How well do first-principles methods describe MgAs4 (P41212)?

Formation energy. Experiment gives -126 kJ/mol, or -0.261 eV/atom (formation enthalpy, 298 K). Calculations give -0.298 eV/atom with HSEsol, -0.305 eV/atom with DFT-r2SCAN and -0.303 eV/atom with r2SCAN+rVV10.

Volume. In the lab it is 22.91 Å³/atom (diffraction). Calculations give 23.48 Å³/atom with DFT-r2SCAN, 23.13 Å³/atom with r2SCAN+rVV10 and 22.74 Å³/atom with HSEsol.

Density. Experiment gives 4.62 g/cm³. Calculations give 4.73 g/cm³ with HSEsol, 4.58 g/cm³ with DFT-r2SCAN and 4.65 g/cm³ with r2SCAN+rVV10.